TASK gives UAg2Si2 (I4/mmm) a density of states N(E) averaged over approximately E<sub>F</sub> ± 0.2 eV of 0.663 states/eV per atom, a spin polarization near E<sub>F</sub> of 70.21 % and a maximum site-projected spin moment of 2.573 μ_B.

PBEsol gives Cd<sub>2</sub>Ti<sub>6</sub>P (P-62m) a density of states N(E) averaged over approximately E<sub>F</sub> ± 0.2 eV of 1.433 states/eV per atom.

PBEsol gives InGa2AlP2N2 (P2) (+2% uniaxial strain along [010], other dimensions held) a density of states N(E) averaged over approximately E<sub>F</sub> ± 0.2 eV of 0.098 states/eV per atom, an E<sub>strain</sub> of 2.938 meV atom⁻¹ and an axial stress under uniaxial loading (tensile positive) of 2.918 GPa.

PBEsol gives Si<sub>5</sub>C<sub>3</sub> (P-4m2) (under 3 GPa pressure) (remark: doubtful) a density of states N(E) averaged over approximately E<sub>F</sub> ± 0.2 eV of 0.240 states/eV per atom.

rev-vdW-DF2 predicts that Zr<sub>2</sub>I<sub>4</sub>BrCl (Pm) has a density of states N(E) averaged over approximately E<sub>F</sub> ± 0.2 eV of 0.524 states/eV per atom.

Experimentally, YbMn2Ge2 (I4/mmm) has an ordered moment of 3.03 μB (for Mn, at 10 K, by neutron diffraction, on a powder). LDA+SOC predicts that YbMn2Ge2 (I4/mmm) (+1.6% biaxial strain in the (001) plane, other dimensions held) (remark: not the ground state; 4f moments left out) has a density of states N(E) averaged over approximately E<sub>F</sub> ± 0.2 eV of 0.810 states/eV per atom, a maximum site-projected spin moment of 2.420 μ_B and a maximum on-site orbital magnetic moment (absolute value) of 0.022 μ_B.

SCAN gives Ni<sub>5</sub>Si (P-62m) a density of states N(E) averaged over approximately E<sub>F</sub> ± 0.2 eV of 1.213 states/eV per atom.

PBEsol predicts that NiBaGe<sub>2</sub> (Cmcm) has a density of states N(E) averaged over approximately E<sub>F</sub> ± 0.2 eV of 0.648 states/eV per atom, a G<sub>VRH</sub> of 37.10 GPa, an E<sub>Hill</sub> of 95.17 GPa, a Poisson's ratio (Voigt–Reuss–Hill average) of 0.282, a polycrystalline P-wave velocity of 4.257 km s⁻¹ and a transverse acoustic velocity v<sub>T</sub> in polycrystalline form of 2.344 km s⁻¹.

r2SCAN gives TaW3Ir2 (Cmmm) a density of states N(E) averaged over approximately E<sub>F</sub> ± 0.2 eV of 0.424 states/eV per atom, a G<sub>VRH</sub> of 78.92 GPa, an E<sub>Hill</sub> of 218.6 GPa, a Poisson's ratio (Voigt–Reuss–Hill average) of 0.385, a polycrystalline P-wave velocity of 4.621 km s⁻¹ and a transverse acoustic velocity v<sub>T</sub> in polycrystalline form of 1.999 km s⁻¹.

As measured, unstrained Co0.75Mn0.25 (alloy, Fm-3m) has an ordered moment of 0.6 μB (for Co, average moment). r²SCAN+SOC gives Co<sub>3</sub>Mn (P-6m2) (lattice parameters set to WCo<sub>3</sub> values) a density of states N(E) averaged over approximately E<sub>F</sub> ± 0.2 eV of 0.913 states/eV per atom, a maximum site-projected spin moment of 3.529 μ_B and a maximum on-site orbital magnetic moment (absolute value) of 0.094 μ_B.

HSE06 predicts that SnCdSeTe (R3m) (on the lattice of SnGeSeTe) has a density of states N(E) averaged over approximately E<sub>F</sub> ± 0.2 eV of 0.062 states/eV per atom.

HSE06 gives Pb2TiBiSe6 (R-3) (-3% biaxial strain in the (0001) plane) a density of states N(E) averaged over approximately E<sub>F</sub> ± 0.2 eV of 0.321 states/eV per atom.

MVS predicts that Pd<sub>5</sub>Co (P-6m2) has a density of states N(E) averaged over approximately E<sub>F</sub> ± 0.2 eV of 1.120 states/eV per atom, a spin polarization near E<sub>F</sub> of -69.62 % and a maximum site-projected spin moment of 2.245 μ_B.

PBEsol gives Ni<sub>3</sub>Ta<sub>2</sub> (P4/nmm) (biaxial ε<sub>∥</sub> = +1%, (001) plane) a density of states N(E) averaged over approximately E<sub>F</sub> ± 0.2 eV of 0.500 states/eV per atom, an E<sub>strain</sub> of 2.947 meV atom⁻¹ and an average in-plane stress (σ<sub>xx</sub> + σ<sub>yy</sub>)/2 (tensile > 0) of 3.624 GPa.

WC gives Al<sub>4</sub>Co<sub>3</sub>Ni (P4/mmm) a density of states N(E) averaged over approximately E<sub>F</sub> ± 0.2 eV of 0.597 states/eV per atom.

LDA predicts that Nb2Mo2AgCu3 (P4mm) has a density of states N(E) averaged over approximately E<sub>F</sub> ± 0.2 eV of 0.802 states/eV per atom.

SCAN gives Ga<sub>2</sub>Ir<sub>2</sub>Mg (P4/mbm) (under 1.5 GPa pressure) a density of states N(E) averaged over approximately E<sub>F</sub> ± 0.2 eV of 0.235 states/eV per atom.

LDA predicts that CuFeSi (P6<sub>3</sub>/mmc) (remark: not the ground state) has a density of states N(E) averaged over approximately E<sub>F</sub> ± 0.2 eV of 0.648 states/eV per atom, a spin polarization near E<sub>F</sub> of -22.67 % and a maximum site-projected spin moment of 1.039 μ_B.

r2SCAN gives NbCoPtAl (F-43m) a density of states N(E) averaged over approximately E<sub>F</sub> ± 0.2 eV of 0.693 states/eV per atom, a Fermi-surface average of v<sub>F</sub> of 3.374 10⁵ m/s, a spin polarization near E<sub>F</sub> of -29.36 % and a maximum site-projected spin moment of 1.733 μ_B.

HSEsol+SOC predicts that Zn<sub>4</sub>Mg<sub>3</sub>Si<sub>2</sub> (P-62m) has a density of states N(E) averaged over approximately E<sub>F</sub> ± 0.2 eV of 0.316 states/eV per atom.

r²SCAN+SOC gives Hf4ZrN4 (I4/m) (-1% biaxial strain in the (001) plane) (remark: doubtful: the average over energy may be far from the value at the Fermi level itself, and can even change the other way) a density of states N(E) averaged over approximately E<sub>F</sub> ± 0.2 eV of 0.431 states/eV per atom.

PBEsol+SOC predicts that Ni<sub>2</sub>Au<sub>3</sub>Ba (P6/mmm) has a density of states N(E) averaged over approximately E<sub>F</sub> ± 0.2 eV of 0.630 states/eV per atom.

LDA predicts that TlHf<sub>2</sub>C MAX phase (uniaxial strain ε = -3% along [0001]) has a density of states N(E) averaged over approximately E<sub>F</sub> ± 0.2 eV of 0.265 states/eV per atom.

LDA gives BAl<sub>3</sub>PSb<sub>3</sub> (R3m) a density of states N(E) averaged over approximately E<sub>F</sub> ± 0.2 eV of 0.087 states/eV per atom.

rev-vdW-DF2 predicts that TaHfC<sub>2</sub> (R-3m) (biaxial ε<sub>∥</sub> = -3%, (10-10) plane) has a density of states N(E) averaged over approximately E<sub>F</sub> ± 0.2 eV of 0.256 states/eV per atom, a Fermi-surface average of v<sub>F</sub> of 7.675 10⁵ m/s, an E<sub>strain</sub> of 44.48 meV atom⁻¹ and an average in-plane stress (σ<sub>xx</sub> + σ<sub>yy</sub>)/2 (tensile > 0) of -21.57 GPa.

r2SCAN gives Rh2Pt3Cu2 (R3m) (at 8 GPa) a density of states N(E) averaged over approximately E<sub>F</sub> ± 0.2 eV of 1.167 states/eV per atom.

HSE06 predicts that SnSiTe3 (P-31m) (-1.5% biaxial strain in the (0001) plane) has a density of states N(E) averaged over approximately E<sub>F</sub> ± 0.2 eV of 0.302 states/eV per atom.

r2SCAN predicts that Ir<sub>4</sub>AgPt<sub>2</sub>Ru (R-3m) (lattice parameters set to RuPt<sub>2</sub>AgCu<sub>4</sub> values) has a density of states N(E) averaged over approximately E<sub>F</sub> ± 0.2 eV of 0.861 states/eV per atom, a spin polarization near E<sub>F</sub> of 18.51 % and a maximum site-projected spin moment of 1.472 μ_B.

r²SCAN+D3(BJ) predicts that Mo2SnSe6 (Cm) has a density of states N(E) averaged over approximately E<sub>F</sub> ± 0.2 eV of 0.267 states/eV per atom.

TPSS predicts that Sn<sub>2</sub>Ru<sub>3</sub>VNb (R3m) has a density of states N(E) averaged over approximately E<sub>F</sub> ± 0.2 eV of 0.084 states/eV per atom.

vdW-DF gives In<sub>3</sub>Te<sub>4</sub> (R-3m) (uniaxial strain ε = -1.5% along [0001]) a density of states N(E) averaged over approximately E<sub>F</sub> ± 0.2 eV of 0.210 states/eV per atom.

LDA+SOC gives CoTa (P4/mmm) (lattice parameters set to TaPd values) a density of states N(E) averaged over approximately E<sub>F</sub> ± 0.2 eV of 1.394 states/eV per atom and a maximum site-projected spin moment of 0.003 μ_B.